antifluorite Li2Se (space group Fm-3m), +1.6% uniaxial strain along [001], other dimensions held | HSE06@PBE | computed band gap 3.76 eV
Ag (space group Fm-3m) | DFT-LDA | bulk modulus 137 GPa; vs experiment: bulk modulus = 100.7 GPa (298 K, isothermal)
WSiC2 (space group P-4m2) | SevenNet-0 (machine-learned potential) | bulk modulus 238 GPa
K$_{2}$HCl (space group P4/mmm, tetragonal) | r²SCANh | computed band gap 4.82 eV
β-NiZn (space group Pm-3m), on the lattice of NiAl | DFT-LDA | density of states within about 0.2 eV of the Fermi level 0.582 states/eV per atom | mean Fermi velocity 4.560 10⁵ m/s | largest spin moment on one atom 0.000 μB
YGaN2 (space group P-4m2) | PET-OMAD-S (machine-learned potential) | lowest optical phonon at the zone centre (negative if imaginary) 159.7 cm⁻¹
GaBAsSb (space group R3m, rhombohedral) | DFT (PBEsol) | transverse speed of sound in a polycrystal 3.202 km/s | elastic Debye temperature 386.8 K
AlGaInSb$_{3}$ (space group Imm2, orthorhombic) | DFT (PBEsol) | shear modulus (Hill average) 26.22 GPa | Young's modulus (Hill average) 66.78 GPa | Poisson's ratio (Hill average) 0.274 | Vickers hardness (empirical estimate) 3.959 GPa | longitudinal speed of sound in a polycrystal 4.027 km/s
Al$_{3}$BN$_{2}$P$_{2}$ (space group P$\bar{4}$m2, tetragonal) | DFT-LDA | elastic constant C33 221.5 GPa | elastic constant C44 130.8 GPa | Poisson's ratio (Hill average) 0.232 | Vickers hardness (empirical estimate) 15.14 GPa | longitudinal speed of sound in a polycrystal 9.772 km/s | transverse speed of sound in a polycrystal 5.770 km/s
GaAl2BN4 (space group I-42m), -0.8% biaxial strain in the (100) plane | revTPSS | volume 9.3 Å³/atom
zincblende cadmium(II) telluride, under 2 GPa | GW (G0W0@PBEsol) | computed smallest direct gap 1.552 eV; vs experiment: CdTe (F-43m) at ambient pressure: band gap = 1.5 eV (bulk)
ordered Ti$_{0.75}$Zr$_{0.25}$N (space group P$\bar{6}$m2, hexagonal) | DFT-LDA | density of states within about 0.2 eV of the Fermi level 0.325 states/eV per atom
ordered In$_{0.5}$Ga$_{0.5}$P (space group P3m1, trigonal), uniaxial strain ∥ [0001]: +2.4% | PET-OMAD-S (machine-learned potential) | volume 23.1 Å³/atom
half-Heusler MgPtSb (space group F-43m) | PET-OMAD-S (machine-learned potential) | shear modulus (Hill average) 34.70 GPa | Young's modulus (Hill average) 92.81 GPa | elastic constant C11 134.6 GPa | elastic constant C12 75.52 GPa | elastic constant C44 38.65 GPa | Poisson's ratio (Hill average) 0.338
Al$_{3}$Cu (space group Pm$\bar{3}$m, cubic) | EAM (force field) | volume 15.6 Å³/atom
Al$_{2}$CuPt (space group P$\bar{6}$m2, hexagonal) | DFT (PBEsol) | density 9.129 g/cm³ | mean distance to the nearest neighbour 2.573 Å | lattice constant a 2.879 Å | lattice constant c 7.922 Å | mean distance from the Pt site to its 12 nearest neighbours 2.745 Å
LaRhSi3 (space group I4mm) | r2SCAN meta-GGA | density of states within about 0.2 eV of the Fermi level 0.338 states/eV per atom | Drude plasma energy (mean over directions) 4.232 eV | Drude plasma energy (in the basal plane) 4.353 eV | Drude plasma energy (along c) 3.981 eV | resistivity times mean free path, ρλ (mean over directions) 17.16 10⁻¹⁶ Ω m² | resistivity times mean free path, ρλ (in the basal plane) 16.62 10⁻¹⁶ Ω m²
SnPb$_{2}$Li (space group Fm$\bar{3}$m, cubic) | DFT (PBEsol) | density of states within about 0.2 eV of the Fermi level 0.566 states/eV per atom | mean Fermi velocity 7.957 10⁵ m/s | elastic constant C11 33.72 GPa | elastic constant C12 47.76 GPa | elastic constant C44 11.34 GPa
HfSiC$_{2}$ (space group P3m1, trigonal), (0001) biaxial strain, ε = -0.8% | TASK | hole mass (harmonic mean over directions) 0.989 m_e
SnCu$_{2}$Ag (space group P$\bar{6}$m2, hexagonal) | DFT (PBEsol) | resistivity times mean free path, ρλ (along c) 8.025 10⁻¹⁶ Ω m²
LaZn (space group Pm-3m) | DFT (PBEsol) | volume 25.1 Å³/atom; vs experiment: volume = 26.37 Å³/atom (diffraction)
zincblende cadmium(II) sulfide | MS2 | volume 25.3 Å³/atom; vs experiment: volume = 24.81 Å³/atom (diffraction)
Zn$_{2}$MgS$_{2}$Se (space group I$\bar{4}$m2, tetragonal) | DFT (PBEsol) | lowest optical phonon at the zone centre (negative if imaginary) 74.65 cm⁻¹ | mean electronic relative permittivity 5.705 | mean lattice thermal conductivity at 300 K 12.20 W/(m K) | lattice thermal conductivity across the c axis at 300 K 13.65 W/(m K) | mean lattice thermal conductivity at 300 K with a single isotope of each element 12.59 W/(m K) | long-wavelength refractive index (mean over directions) 2.389
InAlP2 (space group P-4m2) | GFN1-xTB (tight binding) | volume 23.8 Å³/atom